Computed values

* Lu$_{2}$BiSbO$_{6}$ (R3, no. 146): HSE06 calculated least direct gap 4.45 eV
* Nb3SeI7 (P3m1): HSE06 calculated least direct gap 1.20 eV
* W$_{3}$Se$_{4}$S$_{2}$ (P-6m2, no. 187): HSE06 calculated least direct gap 1.19 eV
* In(NO$_{2}$)Cl$_{2}$ (C2/c, no. 15): HSE06 calculated least direct gap 4.85 eV
* TlLaCd2Se4 (R-3m): r2SCAN+rVV10 calculated least direct gap 1.21 eV
* RaThN2 (P63/mmc): HSE06 calculated least direct gap 1.40 eV
* NaYO$_{2}$ (P6$_{3}$/mmc, no. 194): HSE06 calculated least direct gap 5.66 eV, density 4.26 g/cm³, energy above competing phases 33 meV/atom
* ZrOS (R-3m, no. 166): HSE06 calculated least direct gap 3.27 eV
* Ba$_{3}$PI$_{3}$ (R3m, no. 160): r2SCAN+rVV10 calculated least direct gap 1.06 eV
* zincblende AlN: HSE06 calculated least direct gap 5.57 eV, density 3.27 g/cm³, energy above competing phases 26 meV/atom; vs measured: AlN (F-43m): smallest direct gap 5.93 eV (film, spectroscopic ellipsometry); AlN (hexagonal, P63mc): density 3.25 g/cm³ (293 K)
* AgAlS$_{2}$ (R3m, no. 160): HSE06 calculated least direct gap 2.82 eV; vs measured: AgAlS2 (I-42d): band gap 3.13 eV (single crystal, room-temperature gap)
* KSbTe2 (P63/mmc): HSE06 calculated least direct gap 1.49 eV
* CsReO4 (I41/a): HSE06 calculated least direct gap 5.96 eV
* KAcSiTe$_{4}$ (P2$_{1}$, no. 4): HSE06 calculated least direct gap 2.08 eV
* Ag$_{3}$GaTe$_{2}$I$_{2}$ (P-4m2, no. 115): HSE06 calculated least direct gap 1.01 eV
* BaPbSnO3 (P21/m): HSE06 calculated least direct gap 1.64 eV, calculated band gap with spin-orbit coupling 1.28 eV